With DFT-r2SCAN, we obtain for Hf2Fe in Fd-3m a modulus of rigidity (G) of 54.2 GPa, a modulus of elasticity in tension of 142 GPa, a transverse contraction ratio of 0.31, a density of 12.5 g cm⁻³, a hydrostatic bulk modulus of 122 GPa and a Ranganathan–Ostoja-Starzewski anisotropy index of 0.00.
With DFT-r2SCAN, we obtain for Cr2N in I41/amd a n(Cr 3d) per atom summed over filled states of 4.8, a centroid of the occupied Cr 3d PDOS (E<sub>F</sub> = 0) of -2.61 eV, a n(N 2p) per atom summed over filled states of 4.2 and a centroid of the occupied N 2p PDOS (E<sub>F</sub> = 0) of -6.03 eV.
With DFT-r2SCAN, we obtain for Nb2 Pd3 Ru3 in Pmmm, #47 an average QTAIM charge of Nb of 1.41 e, an average QTAIM charge of Ru of -0.38 e and an average QTAIM charge of Pd of -0.56 e.
Calculations on ordered Hf<sub>2</sub>NiAs<sub>0.5</sub>P<sub>0.5</sub> in Pm, #6 with DFT-r2SCAN yield a n(Hf 5d) per atom summed over filled states of 3.1, a centroid of the occupied Hf 5d PDOS (E<sub>F</sub> = 0) of -2.43 eV, a n(Ni 3d) per atom summed over filled states of 8.7, a centroid of the occupied Ni 3d PDOS (E<sub>F</sub> = 0) of -2.50 eV, a n(As 4s) per atom summed over filled states of 1.5 and a centroid of the occupied As 4s PDOS (E<sub>F</sub> = 0) of -12.41 eV.
Calculations on C5H8IN3 in P21/c with r2SCAN+rVV10 yield a mean atomic volume of 11.1 Å^3/atom. When C5H8IN3 (P21/c) is measured, the volume is 11.41 Å³/atom (100 K, diffraction).
Calculations on As1 Au1 Cu2 Se4 in I-42m, #121 with DFT-r2SCAN yield a N(E<sub>F</sub>) of 0.15 per eV per atom.
Calculations on Ta2NiAl3 in R-3m with DFT-r2SCAN yield an intraband plasma frequency of 3.53 eV, an RMS Fermi velocity of 3.82 ×10⁵ m/s, a resistivity–mean free path product (ρλ) of 16.1 ×10⁻¹⁶ Ω m², a minimum plasma energy ħω_p of 3.39 eV, a largest intraband plasma frequency of 3.79 eV and a resistivity–mean free path product along the best axis of 15.0 ×10⁻¹⁶ Ω m².
With DFT-r2SCAN, we obtain for Ag2 Ca1 Mg2 Sn2 in R-3m, #166 an intraband plasma frequency of 4.02 eV, an RMS Fermi velocity of 8.02 ×10⁵ m/s, a resistivity–mean free path product (ρλ) of 25.1 ×10⁻¹⁶ Ω m², a minimum plasma energy ħω_p of 3.64 eV, a largest intraband plasma frequency of 4.20 eV and a resistivity–mean free path product along the best axis of 22.6 ×10⁻¹⁶ Ω m².
Calculations on LiTlMnCl6 in P312 with r2SCAN+U+rVV10 shifted to the HSE06 gap yield a computed absorption onset energy minus bandgap of 0.23 eV, a photon energy at which the direct absorption coefficient reaches 10 μm⁻¹ of 2.51 eV, an absorption coefficient at 589 nm from direct transitions of 0.32 per μm and a photovoltaic efficiency limit of a 0.5 μm film from direct optical transitions of 17.9 %.
Calculations on B2 C1 Mn2 Y2 in C2/m, #12 with DFT-r2SCAN yield a K<sub>0</sub> of 126 GPa.
Calculations on Ba4 La1 Se5 in I4/mmm, #139 with r2SCAN+rVV10 yield a modulus of rigidity (G) of 25.6 GPa, a modulus of elasticity in tension of 64.8 GPa, a transverse contraction ratio of 0.26, a density of 5.27 g cm⁻³, a hydrostatic bulk modulus of 45.8 GPa and a Ranganathan–Ostoja-Starzewski anisotropy index of 1.6.
With DFT-r2SCAN, we obtain for Ce2Te4O11Cl2 in P-1 a computed E<sub>g</sub>^dir of 1.59 eV and a computed electronic band gap E<sub>g</sub> with SOC included of 1.49 eV.